SrSbS4 [P-1], +3% biaxial strain in the (001) plane
functional: LDA
calculated electronic band gap: 0.8 eV

Mo2SSeTe2 [R3m]
functional: HSE03+SOC
calculated electronic band gap: 0.7 eV

1T-PdSe<sub>2</sub> [P-3m1], +2.4% axial strain in the [0001] direction
functional: LDA
calculated electronic band gap: 0.0 eV
expt.: unstrained PdSe2 (layered pentagonal, Pbca): band gap 0.5 eV (optical transmission and reflection)

GaAl3As4 [P-43m]
functional: HSE06@PBE
calculated electronic band gap: 1.8 eV
expt.: Ga0.25Al0.75As (alloy, F-43m): band gap 2.0 eV (300 K, indirect, Schottky barrier photoresponse)

C40 NbSi<sub>2</sub> [P6<sub>2</sub>22], biaxial ε<sub>∥</sub> = +3%, (10-10) plane
functional: PBEsol
calculated electronic band gap: 0.0 eV
expt.: unstrained NbSi2 (P6222): band gap 0 eV (a metal, no gap)

NbCoGa [P-62m]
functional: PBEsol
calculated electronic band gap: 0.0 eV

TiPt<sub>2</sub>S<sub>3</sub>Se<sub>3</sub> [P3m1], in the ZrPt<sub>2</sub>S<sub>3</sub>Se<sub>3</sub> lattice
functional: HSE06+D3
calculated electronic band gap: 0.8 eV

Ca<sub>3</sub>CuN<sub>2</sub>O [P4/mmm], +2% axial strain in the [001] direction
functional: HSE12s
calculated electronic band gap: 0.0 eV